First-principles data

* NbV4Rh in No. 216: r2SCAN+rVV10 volume per atom 14 Å^3/atom
* MoCu3RuNi3 in No. 38: SevenNet-0 (machine-learned potential) aggregate shear-wave velocity V_S 2.383 km s⁻¹, Θ_D (elastic) 347.1 K
* TiMnO4 in No. 14: DFT-PBEsol (remark: doubtful) hole effective mass (harmonic mean over directions) 1.817 m_e
* W2Ru3Ni in No. 8, (100) in-plane biaxial strain of +2.4%: hybrid DFT (HSE06) DOS within ~0.2 eV of E_F 0.737 states/eV per atom, E_strained − E_unstrained 19.86 meV/atom, half-trace of the in-plane stress tensor (compression negative) 9.877 GPa
* Ba2Au3Sn4As in P-4m2: r2SCAN+SOC volume per atom 27 Å^3/atom
* In4Al2P3Sb2As in R3: DFT (r2SCAN) formation enthalpy -0.3 eV per atom
* ordered Sn0.5Ge0.5O2 in No. 141: DD-r2SCANH calculated energy band gap 4.0 eV
* Pb2GaO3Br in P4/nmm, at 9 GPa: DFT-PBEsol hole effective mass (harmonic mean over directions) 0.625 m_e
* YSc2Pd3 in P4/mmm, +0.8% biaxial strain in the (001) plane: DFT-PBEsol volume per atom 19 Å^3/atom
* W3CP in No. 63: SevenNet-l3i5 (machine-learned potential) (remark: doubtful: it relaxed to a cell whose proportions differ from the given one's by over 8%) lowest q = 0 optical phonon frequency ν_opt (minus sign if imaginary) -50.45 1/cm
* Pt7Ni2 in No. 162, treated as non-magnetic: DFT-PBEsol calculated energy band gap 0.0 eV
* Co3Ni3GeSi5 in No. 25: DFT (LDA) net magnetization 0.1 μB per atom
* Fe2Co4Si3Ge in Pmm2, +2% uniaxial strain along [001], other dimensions held: DFT-PBEsol DOS within ~0.2 eV of E_F 0.764 states/eV per atom, spin polarisation near the Fermi level -24.39 %, maximum local spin moment 2.011 μ_B, σ_uniaxial (tensile > 0) 6.559 GPa
* Ti3Co5 in Cmmm, +0.5% uniaxial strain along [001]: PBEsol+DMFT maximum dynamically screened moment of a d shell in the paramagnetic state 0.333 μ_B, largest instantaneous d-shell moment m_inst 1.615 μ_B, QP mass enhancement 1.505
* L10 CoNi, Cmmm starting structure: MS1 net magnetization 1.2 μB per atom [measured: CoNi (Fm-3m): saturation moment per atom = 1.2 μB (extrapolated to 0 K and infinite field, magnetic induction)]
* rocksalt tin monotelluride in No. 225, uniaxial strain ∥ [001]: -2.4%: AM05 volume per atom 31 Å^3/atom [measured: unstrained SnTe (Fm-3m): volume = 31.11 Å³/atom (diffraction)]
* AgNbWO6 in No. 113: hybrid DFT (HSE06) strong-absorption onset (α = 10 μm⁻¹) 4.341 eV, reflectance at 589 nm 14.81 %, 589 nm refractive index 2.251, k at 589 nm 0.000, 193 nm refractive index 2.142, k at 193 nm 1.243
* HfZrIr2Co2In2 in No. 115, (001) in-plane biaxial strain of -2.4%: DFT (r2SCAN) net magnetization 0.3 μB per atom
* CsGeBi in No. 186: DFT-PBEsol formation enthalpy -0.2 eV per atom
* AgZnGaSe3 in No. 8: MACE-MPA-0 (machine-learned potential) (remark: without LO-TO splitting) highest Γ-point phonon frequency 240 1/cm
* germanium-III, (100) in-plane biaxial strain of +1.5%: hybrid DFT (HSE06) volume per atom 21 Å^3/atom [measured: unstrained Ge (P43212): volume = 20.45 Å³/atom (diffraction)]
* Cu2SnTe3 in No. 44, at 1 gigapascals: HSE12s (remark: doubtful) calculated energy band gap 0.3 eV
* Al5PAs2Sb2 in No. 119, using the Ga5PAs2Sb2 cell parameters: DFT-PBEsol elastic stiffness c13 54.68 GPa, elastic stiffness c33 100.6 GPa, elastic stiffness c44 44.75 GPa, Poisson's ratio (Hill) 0.287, aggregate compressional wave velocity V_P 5.556 km s⁻¹, aggregate shear-wave velocity V_S 3.038 km s⁻¹
* Zn2SbFe3O8 in No. 166: PET-OMat-S (machine-learned potential) bulk modulus K 136 GPa